First-principles data

We ran r²SCAN+rVV10 on triclinic HfPS5Tl (No. 2) and found that its energy above hull is 0.0 meV/atom, its cohesive energy is 4.44 eV/atom, its density is 4.78 g/cm³ and its formation energy with spin-orbit coupling is -0.919 eV/atom.

We ran r²SCAN on orthorhombic Ga5LaNi2 (No. 71) and found that its permittivity at 633 nm (ε1) is -2.3 and its permittivity at 633 nm (ε2) is 23.

We ran r²SCAN on HfNb8 (C2/m) and found that its nearest neighbours (Nb–Nb) is 2.82 Å and its nearest neighbours (Hf–Nb) is 2.97 Å.

When hexagonal Dy3GaNiS7 (No. 173) is calculated with r²SCAN, the distance to the next valence band of its spin is 0.00 eV.

When monoclinic Ca2GaGe3Pt2 (No. 8) is calculated with r²SCAN, the elastic constant (C44) is 67.8 GPa, the elastic constant (C55) is 31.1 GPa, the elastic constant (C66) is 37.5 GPa, the elastic constant (C15) is 0.9 GPa, the elastic constant (C25) is 1.2 GPa and the elastic constant (C35) is 1.8 GPa.

When orthorhombic Ru5V6W (No. 65) is calculated with r²SCAN, the sizes of spin moments (with spin-orbit coupling, V) is 0.62 μB, the sizes of spin moments (with spin-orbit coupling, W) is 0.26 μB, the sizes of spin moments (with spin-orbit coupling, Ru) is 0.16 μB and the net spin moment (with spin-orbit coupling) is 3.00 μB per formula unit.

We ran r²SCAN on tetragonal Au4Y5Zn (No. 123) and found that its interband ε2 (3 eV) is 7.4 and its interband ε2 (5 eV) is 6.4.

We ran r²SCAN on tetragonal CrNiPt14 (No. 123) and found that its electrons per atom (filled shells, Cr 3d) is 4.9, its band centre from the Fermi level (filled shells, Cr 3d) is -2.23 eV, its electrons per atom (filled shells, Ni 3d) is 8.7, its band centre from the Fermi level (filled shells, Ni 3d) is -2.09 eV, its electrons per atom (filled shells, Pt 5d) is 8.9 and its band centre from the Fermi level (filled shells, Pt 5d) is -3.49 eV.

When Ca2Mg2Cu (Cmc21) is calculated with r²SCAN, the states at the Fermi level is 0.54 per eV per atom.

We ran r²SCAN on Ca2Ag3Al (Fmmm) and found that its volume is 23 Å³ per atom.

When monoclinic C8H8Cd2N16 (No. 14) is calculated with r²SCAN+rVV10, the electron density of states mass is 16 m_e, the effective density of conduction states at 300 K is 1.6e+21 per cm³, the distance to the next conduction band is 0.00 eV, the hole mass is 18 m_e, the hole density of states mass is 14 m_e and the effective density of valence states at 300 K is 1.4e+21 per cm³.

We ran HSE on tetragonal Cl6HoNaRb2 (No. 87) (remark: 4f levels left out) and found that its theoretical band gap is 6.8 eV.

When monoclinic FeMnNiS3 (No. 11) is calculated with r²SCAN+rVV10, the states at the Fermi level is 0.12 per eV per atom.

When tetragonal Al4InPt3Sr2 (No. 115) is calculated with r²SCAN, the plasma frequency is 4.78 eV, the rms Fermi velocity is 5.97 ×10⁵ m/s, the resistivity times mean free path is 13.2 ×10⁻¹⁶ Ω m², the lowest plasma frequency is 2.95 eV, the highest plasma frequency is 5.46 eV and the resistivity times mean free path along best axis is 10.0 ×10⁻¹⁶ Ω m².

When orthorhombic Ca2Ga3 (No. 43) is calculated with r²SCAN, the elastic constant (C44) is 36.0 GPa, the elastic constant (C55) is 33.2 GPa and the elastic constant (C66) is 51.2 GPa.

When monoclinic Rh2Sc3Y4 (No. 12) is calculated with r²SCAN, the formation energy is -0.4 eV per atom.

We ran r²SCAN+U on monoclinic F3FeNa2O4S (No. 11) and found that its electron mass (along b) is 42 m_e.

When orthorhombic InSr3Zn (No. 63) is calculated with r²SCAN, the interband ε2 (3 eV) is 4.1 and the interband ε2 (5 eV) is 3.6.

We ran r²SCAN on monoclinic Ag3O6RuSr2 (No. 12) and found that its theoretical least direct gap is 0.85 eV.

We ran r²SCAN on orthorhombic alumina (No. 58) and found that its volume is 13 Å³ per atom. Experimentally, Al2O3 (R-3c) has a volume of 8.49 Å³/atom (298 K, diffraction).

We ran r²SCAN on TiPt3Al (C2/c) and found that its electrons per atom (filled shells, Ti 3d) is 2.8, its band centre from the Fermi level (filled shells, Ti 3d) is -2.88 eV, its electrons per atom (filled shells, Pt 5d) is 9.0, its band centre from the Fermi level (filled shells, Pt 5d) is -3.96 eV, its electrons per atom (filled shells, Al 3p) is 2.4 and its band centre from the Fermi level (filled shells, Al 3p) is -4.41 eV.

When monoclinic Ba6PSb2Se (No. 14) is calculated with r²SCAN+rVV10, the states at Fermi level with spin-orbit coupling is 0.33 per eV per atom.

We ran r²SCAN on hexagonal Pt3Sn2Sr (No. 191) and found that its plasma frequency is 5.04 eV, its rms Fermi velocity is 4.87 ×10⁵ m/s, its resistivity times mean free path is 12.1 ×10⁻¹⁶ Ω m², its lowest plasma frequency is 3.77 eV, its highest plasma frequency is 6.91 eV and its resistivity times mean free path along best axis is 7.32 ×10⁻¹⁶ Ω m².

We ran r²SCAN on K2Zn(NH2)4 (P21/c) and found that its energy above hull is 0.0 meV/atom, its cohesive energy is 3.14 eV/atom and its density is 2.13 g/cm³. In the lab, K2Zn(NH2)4 (P-1) shows a density of 1.98 g/cm³ (single crystal, measured density).

We ran r²SCAN+U on trigonal CaLaO6Pu (No. 163) and found that its volume is 16 Å³ per atom.

When monoclinic KNaS2Sn (No. 12) is calculated with r²SCAN+rVV10 shifted to the HSE06 gap, the theoretical onset above band gap is 0.03 eV, the onset of direct absorption at 10 per μm is 3.19 eV, the direct absorption at 589 nm is 0.00 per μm and the efficiency of an ideal solar cell 0.5 μm thick by direct absorption is 14.8 %.

We ran HSE on orthorhombic AuLiTe3Th (No. 63) and found that its theoretical band gap is 1.0 eV.

We ran r²SCAN on tetragonal Al2MgPt5 (No. 139) (remark: metallic, and in good metals electrons carry most of the heat) and found that its bulk over shear modulus is 2.51, its longitudinal sound speed is 4.52 km/s, its transverse sound speed is 2.31 km/s, its mean sound speed is 2.59 km/s, its Debye temperature is 313 K and its minimum lattice thermal conductivity is 0.84 W/(m K).

We ran r²SCAN on tetragonal Ir3Ni (No. 139) and found that its mean Bader charge (Ni) is 0.38 e and its mean Bader charge (Ir) is -0.13 e.

When trigonal Bi2SeY3 (No. 164) is calculated with r²SCAN+rVV10, the states at Fermi level with spin-orbit coupling is 0.30 per eV per atom.

When FeIr5 (Cmmm) is calculated with r²SCAN, the elastic constant (C11) is 524 GPa, the elastic constant (C12) is 221 GPa, the elastic constant (C13) is 247 GPa, the elastic constant (C22) is 510 GPa, the elastic constant (C23) is 226 GPa and the elastic constant (C33) is 521 GPa.

We ran r²SCAN on TiO2 (Pnma) and found that its elastic constant (C44) is 53.6 GPa, its elastic constant (C55) is 25.5 GPa and its elastic constant (C66) is 24.2 GPa.